According to DFT-r2SCAN, the (100) Ba₃LaAs₂ surface (space group #71) (4.7 Å thick film) has a DOS near EF (about ±0.2 eV) of 1.506 states/eV per atom.
At the DFT-PBEsol level, a neutral N interstitial in δ′-NbN (space group P63/mmc) (36-atom cell) shows a DOS near EF (about ±0.4 eV) of 0.208 states/eV per atom.
At the DFT-PBEsol level, ZrTiO₄ (zirconium titanate) (space group #26) shows a volume per atom of 18 Å3/atom.
At the DFT (LDA) level, the (112̄0) Co₂Pd surface (space group #164) (6.4 Å thick film) shows a DOS near EF (about ±0.2 eV) of 1.033 states/eV per atom, a spin polarization near the Fermi level of -61.73 % and a largest local spin magnetic moment μ_spin of 1.907 Bohr magnetons.
According to DFT-r2SCAN, Y₄InCu₃ (space group #229) has a formation enthalpy of -0.3 eV atom⁻¹.
At the DFT-r2SCAN level, a (100)-oriented slab of IrCoGeSi (slab thickness of about 14 Å, surface indexed in the ordered cell) shows a vacuum work function of 4.6 eV.
At the revPBE level, an O-on-Ge substitution in SiGe (space group #166) (substitution level 1/14) (remark: doubtful: it includes the strain energy of another functional's geometry) shows an energy of substitution of -0.8 eV.
At the DFT-PBEsol level, a (100)-oriented slab of TaAsP (slab thickness of about 12 Å, indexed in the ordered cell, As atoms nearest the surface replaced with Si) shows an average nearest-neighbour interatomic distance of 2.517 Å, a thickness between the outermost atoms of 10.31 Å and a dNN between a substituted site and the rest of the film of 2.530 Å.
At the PBE0@PBE level, GaAl₃O₆ (space group #148) shows a calculated smallest direct gap of 7.405 eV. Experimentally, GaAl3O6 (alloy, R-3c) has a band gap of 7.88 eV (film, XPS energy-loss onset).
At the PET-MAD-S 1.6 (machine-learned potential) level, a neutral Na-on-Cd antisite defect in NaScHgCd (space group #99) (32-site supercell, all Δμ = 0 relative to the elemental phases) shows a defect formation energy of 0.7 eV.
At the GFN1-xTB (tight binding) level, a nanosheet of WSeS (tungsten sulfoselenide) shows a max. Γ phonon freq. (computed cell) of 421.8 cm⁻¹.
According to DFT-PBEsol, the (010) HfSnO₄ surface (space group #11) (3.5 Å thick film) has an average nearest-neighbour interatomic distance of 1.983 Å, a film thickness measured between the outermost atomic centers of 2.899 Å and a minimum distance between any two atoms of 1.936 Å.
At the PET-OMat-S (machine-learned potential) level, a neutral In-on-Cu antisite defect in delafossite copper indium oxide (biaxially strained by -2% in the (0001) plane, supercell of 28 atoms, pure-element chemical potentials) shows a defect formation energy of 0.3 eV.
According to PET-OMAD-S (machine-learned potential), Si₅Ge₄Sn (space group #160) has a second-order elastic constant C44 of 31.86 GPa, a ν_VRH of 0.278 and an empirical Vickers hardness estimate of 5.639 GPa.
According to PET-OMat-S (machine-learned potential), the (110) surface of TiMo6 (space group C2/m) (8.6 Å film) has a surface energy γ of 2.9 J m-2.
According to DFT-PBE, AlGaO₃ (space group #161) (remark: doubtful: it includes the strain energy of another functional's geometry) has a formation enthalpy of -2.4 eV atom⁻¹.
According to DFT-PBE, a Si-on-P substitution in GaAlNP (space group #156) (substitution level 1/9) has a calculated E_LUMO − E_HOMO of 0.000 eV.
According to DFT-PBEsol, GaAl₃SbAs₃ (space group #6) has a volume per atom of 24 Å3/atom.
According to DFT-r2SCAN, a neutral vacant Ge site (site 2 of 2) in Si₂CGe (space group #6) (32-site supercell, all Δμ = 0 relative to the elemental phases) (remark: doubtful: it includes the strain energy of another functional's geometry) has a defect formation energy of 2.8 eV.
According to DFT-PBEsol, LaYP₂O₈ (space group #119) has a calculated density of 4.535 g/cm³, an average nearest-neighbour interatomic distance of 1.690 Å, an a of 7.056 Å, a lattice parameter c of 6.144 Å, a mean bond length at the Y site for 8-fold coordination of 2.383 Å and a mean bond length at the La site for 8-fold coordination of 2.437 Å.
According to HSE06@PBE, Ge₂SiN₄ (space group #11) has a calculated electronic band gap of 4.1 eV.
According to DFT (LDA), a nanosheet of BiSb₃SeTe₅ (space group #8) (layer count 2) has a calculated smallest direct gap of 0.374 eV.
At the DFT-PBE level, the (100) NiAl₅ surface (space group #65) (5.9 Å thick film) shows a surface energy γ of 1.1 J m-2.
According to DFT-PBE, a nanosheet of VS₂ (vanadium disulfide) (space group #164) (1-layer slab) has a DOS near EF (about ±0.2 eV) of 0.786 states/eV per atom.
According to DFT-r2SCAN, Cs₃TlSn₂Cl₁₂ (space group #115) (remark: doubtful) has a hole conductivity effective mass (directional harmonic mean) of 1.905 mₑ.
According to PBE+D3(BJ), a nanosheet of InGaS₂ (space group #160) (layer count 4) (remark: doubtful) has an ionization potential of 5.2 eV.
At the PBE+D3 level, the (010) Cd₂Zn₂Se₃Te surface (space group #8) (8.4 Å thick film) shows a calculated smallest direct gap of 1.665 eV.
At the PBE+D3 level, the (101̄0) wurtzite indium(III) phosphide surface (space group #186) (10.8 Å thick film) shows a calculated electronic band gap of 1.0 eV. Measurements on InP (P63mc) find a band gap of 1.42 eV (nanostructure, 300 K, photoluminescence).
According to DFT (LDA), the (110) Al₂Ru surface (space group #225) (4.1 Å thick film) has a vacuum work function of 4.5 eV.
At the DFT-HSE06 level, a sheet of O1-NiO2 (space group P-3m1) (2 layers) shows an ionization potential of 9.5 eV.
According to MACE-MPA-0 (machine-learned potential), the (010) Li₂ScBiS₄ surface (space group #12) (3.8 Å thick film) has a surface energy γ of 0.4 J m-2.
At the DFT-PBEsol level, NaY₂CuS₄ (space group #63) shows a calculated density of 3.900 g/cm³, an average nearest-neighbour interatomic distance of 2.530 Å, an a of 3.854 Å, a unit-cell parameter b of 12.88 Å, a lattice parameter c of 13.47 Å and a mean bond length at the Na site for 6-fold coordination of 2.997 Å.